Mg2Al2S3Te2 (P-3m1), freestanding sheet, 2 layers by HSE06+D3 → calculated minimum vertical band gap 3.722 eV
(100)-oriented Sc2Se surface (Pnma), 3.6 Å film by HSE06 (remark: doubtful) → calculated minimum vertical band gap 0.352 eV
ordered W0.5Mo0.5S2 (Cmm2) by LDA → calculated minimum vertical band gap 1.662 eV [experiment: W0.5Mo0.5S2 (alloy, P63/mmc): smallest direct gap 1.86 eV (300 K, A exciton transition energy, exciton binding not added)]
ordered CdSe0.8Te0.2 (I-4) by r2SCAN → calculated minimum vertical band gap 1.029 eV [experiment: CdSe0.8Te0.2 (alloy, P63mc): band gap 1.56 eV (film, optical absorption)]
AgIBr2 (C2/m), (100) surface, 11.0 Å film by sX-LDA → calculated minimum vertical band gap 1.255 eV
CsRbPdSe2 (Imm2), (100) surface, 15.3 Å film by HISS → calculated minimum vertical band gap 0.935 eV
Cd4HgS3Se2 (R3m) by r2SCAN → calculated minimum vertical band gap 0.702 eV
SrCaGe (P4/nmm), (100) surface, 22.0 Å film by HSE06 → calculated minimum vertical band gap 0.700 eV